First-principles data

Calculations on KLaSTe (R3m) with GGA-PBE (remark: without LO-TO splitting) yield a highest-frequency Γ mode without LO–TO splitting of 197 cm-1.

With PET-MAD-S 1.6 (machine-learned potential), we obtain for LiBeAs (P63/mmc) (remark: without LO-TO splitting) a highest-frequency Γ mode without LO–TO splitting of 617 cm-1.

Calculations on Sn2Ge2Se3Te (P4/mmm) (at a pressure of 2 GPa) with HSE yield a calculated Eg of 0.00 eV.

Calculations on AgIn (P-6m2) ((0001)-plane biaxial strain: +4.5%) with GGA-PBEsol yield a relative change in the (0001) interplanar spacing of -4.060 %.

With r²SCAN, we obtain for a sheet of WNbS3Se a D(E) averaged from about 0.2 eV below to about 0.2 eV above EF of 0.473 states/eV per atom.

In the lab, unstrained SiC (alpha, wurtzite, P63mc) shows an electron mass of 0.6 m_e (300 K). Calculations on 21R-silicon carbide (R3m) (+1.5% [1-100] uniaxial strain, lateral dimensions fixed) with GGA-PBEsol yield an electron band mass of 0.43 m₀.

With GGA-PBE, we obtain for Cs3Na3O2Br2 (Fmmm) an electron band mass of 0.35 m₀.

Experimentally, VMn2Al (L2_1, Fm-3m) has a saturation moment per atom of 0.455 μB. With LDA, we obtain for VMn2Al (P42/mmc) (remark: doubtful) a magnetic moment per atom of 0.46 μB/atom.

Calculations on Al4P3As (Cm) with r²SCAN+D3(BJ) yield a lowest q = 0 optical phonon frequency ν_opt (minus sign if imaginary) of 96.54 cm-1.

Calculations on TiOHCl (Pmm2) with LDA (remark: doubtful) yield a V/N of 11.1 Å3/atom.

Calculations on PdNiGeSi (Pmn21) ((001)-plane biaxial strain: +4.5%) with TPSS yield a D(E) averaged from about 0.2 eV below to about 0.2 eV above EF of 0.281 states/eV per atom, an E_strain of 33.50 meV/atom and a half-trace of the in-plane stress tensor (compression negative) of 7.266 GPa.

Measurements on RhSe2 (Pa-3) find a volume of 17.84 Å³/atom (diffraction). With PET-OMAD-S (machine-learned potential), we obtain for pyrite-type rhodium diselenide a V/N of 17.9 Å3/atom.

Calculations on an ultrathin sheet of BiSbSe3 with PBE+D3(BJ) yield a hole conductivity effective mass (directional harmonic mean) of 0.658 m₀.

With PET-OMat-S (machine-learned potential), we obtain for AuCuSn2 (P-3m1) ((0001)-plane biaxial strain: +1.5%) an E_strain of 3.525 meV/atom and a half-trace of the in-plane stress tensor (compression negative) of 1.745 GPa.

As measured, CdO (Fm-3m) has an optical gap of 2.1 eV (mostly optical gaps, may exceed electronic gap). With B3LYP, we obtain for wurtzite cadmium oxide a calculated Eg of 1.44 eV.

Calculations on δ-AuSn ((11-20)-plane biaxial strain: -3%) with GGA-PBE (remark: doubtful) yield a Fermi-surface average of vF of 10.86 10⁵ m/s.

With GGA-PBEsol, we obtain for Ge3Si3N8 (C2) an electron band mass of 0.37 m₀.

With r²SCAN, we obtain for an ultrathin sheet of In6Se5S an electron band mass of 0.21 m₀.

Calculations on La2RuTiO6 (Fm-3m) (at a pressure of 15 GPa) with PET-OMat-S (machine-learned potential) yield a V/N of 11.6 Å3/atom.

Calculations on TiWO5 (Pm) (at a pressure of 2.5 GPa) with r²SCAN yield a calculated Eg of 1.66 eV.

Measurements on unstrained BaTiO3 (orthorhombic, Amm2) find a static permittivity of 800 (213 to 268 K, approximate, below 1e8 Hz). Calculations on orthorhombic perovskite barium titanate ((010)-plane biaxial strain: -3%) with GGA-PBE yield a static dielectric constant of 39.7.

In experiments on BP (zinc blende, F-43m), the bulk modulus is 173 GPa (elastic measurements). With rev-vdW-DF2, we obtain for boron phosphide (BP) (P63/mmc) a bulk modulus K of 72 GPa.

Calculations on GeSi3O8 (C2) ((001)-plane biaxial strain: -0.5%) with rigid-ion Morse (force field) yield a V/N of 14.3 Å3/atom.

As measured, CdZn3Se4 (alloy, F-43m) has a band gap of 2.46 eV (film, 15 K, photoluminescence). Calculations on CdZn3Se4 (Pmm2) ((100)-plane biaxial strain: +3.6%) with GGA-PBE yield a calculated Eg of 0.50 eV.

With r²SCAN+rVV10, we obtain for BePbAs2 (R3m) an electronic density of states at the Fermi level N(EF) of 0.085 states/eV per atom.

With PET-OMAD-S (machine-learned potential), we obtain for Ge3Si13 (Cm) ((001)-plane biaxial strain: -1.6%) a V/N of 20.1 Å3/atom.

Calculations on AuAg3In4 (P3m1) with rSCAN yield a D(E) averaged from about 0.2 eV below to about 0.2 eV above EF of 0.295 states/eV per atom.

With GGA-PBEsol, we obtain for TaCoNiSi2 (I-4m2) a V/N of 12.5 Å3/atom.

Calculations on Sn4SSeTe2 (Pmm2) with revPBE (remark: doubtful: it includes the strain energy of another functional's geometry) yield a heat of formation of -0.29 eV/atom.

Calculations on Sn2CSiO8 (C2) with mBJ yield a calculated Eg (direct) of 4.442 eV.

Calculations on Zr2TaC (P63/mmc) with PET-OMat-S (machine-learned potential) (remark: without LO-TO splitting) yield a highest-frequency Γ mode without LO–TO splitting of 540 cm-1.

With WC, we obtain for LaAsIn2O6 (P-3m1) (remark: doubtful: it includes the strain energy of another functional's geometry) a heat of formation of -1.81 eV/atom.